Calculations on CdPbSeTe (P3m1) (at the lattice parameters of CdHgSeTe) with GGA-PBE (remark: without LO-TO splitting) yield a highest optical phonon frequency at Γ of 183 1/cm. Calculations on Sn2HfZrO6 (P4/mmm) with SevenNet-l3i5 (machine-learned potential) (remark: without LO-TO splitting) yield a highest optical phonon frequency at Γ of 744 1/cm. Calculations on HfSiC2 (R3m) (at 6 GPa) with GGA-PBE (remark: without LO-TO splitting) yield a highest optical phonon frequency at Γ of 800 1/cm. Calculations on sodium molybdate (Fd-3m) (under uniaxial strain of +1% in the [001] direction, other dimensions fixed) with GGA-PBEsol (remark: without LO-TO splitting) yield a highest optical phonon frequency at Γ of 893 1/cm. Experiment gives unstrained Na2MoO4 (cubic spinel, Fd-3m) a highest zone-centre phonon of 888 cm⁻¹ (powder, 300 K, Raman spectroscopy). With GFN1-xTB (tight binding), we obtain for CuAu-ordered Ga0.5In0.5P (P = 1.5 GPa) (remark: without LO-TO splitting) a highest optical phonon frequency at Γ of 345 1/cm. In experiments on Ga0.5In0.5P (alloy, F-43m) at ambient pressure, the highest zone-centre phonon is 372 cm⁻¹ (infrared transmission). Calculations on AgCNS (P63mc) with PET-MAD-S 1.6 (machine-learned potential) (remark: without LO-TO splitting) yield a highest optical phonon frequency at Γ of 2070 1/cm. When AgCNS (C2/c) is measured, the highest zone-centre phonon is 2150 cm⁻¹ (powder, Raman). Calculations on Ca2NbPbO6 (P4/mmm) with MACE-MPA-0 (machine-learned potential) (remark: without LO-TO splitting) yield a highest optical phonon frequency at Γ of 675 1/cm. With GGA-PBE, we obtain for Ba2SI2 (Ibam) (remark: without LO-TO splitting) a highest optical phonon frequency at Γ of 257 1/cm. With Stillinger-Weber (force field), we obtain for Zn2HgTe3 (I-4m2) (remark: without LO-TO splitting) a highest optical phonon frequency at Γ of 270 1/cm. Calculations on trigonal tellurium (P3_121) with PET-OMat-S (machine-learned potential) (remark: without LO-TO splitting) yield a highest optical phonon frequency at Γ of 132 1/cm. When Te (P3121) is measured, the highest zone-centre phonon is 141 cm⁻¹ (Raman at room temperature). With GGA-PBEsol, we obtain for platinum diphosphide (C2/c) (remark: without LO-TO splitting) a highest optical phonon frequency at Γ of 483 1/cm. With GGA-PBEsol, we obtain for a sheet of HfZrO4 (remark: without LO-TO splitting) a highest optical phonon frequency at Γ of 641 1/cm. Calculations on a sheet of YLuCl6 (+1.5% biaxial strain in its plane) with GGA-PBEsol (remark: without LO-TO splitting) yield a highest optical phonon frequency at Γ of 288 1/cm. Calculations on Ni2PdSn (Fm-3m) with LDA (remark: without LO-TO splitting) yield a highest optical phonon frequency at Γ of 229 1/cm. Calculations on Sn4S2SeTe (I-4m2) with MACE-MPA-0 (machine-learned potential) (remark: without LO-TO splitting) yield a highest optical phonon frequency at Γ of 172 1/cm. Calculations on aluminum niobate (Cmmm) with GGA-PBE (remark: without LO-TO splitting) yield a highest optical phonon frequency at Γ of 799 1/cm.